Simulation summary

Crystal, Space group, System, Method, Mean atomic volume [Å³ per atom], experimental value
alpha-tellurium dioxide, #92, spin polarization neglected, r2SCAN, 15.1, TeO2 (P41212): volume 14.66 Å³/atom (diffraction)
PdMgSr, #62, -, r2SCAN, 25.0, -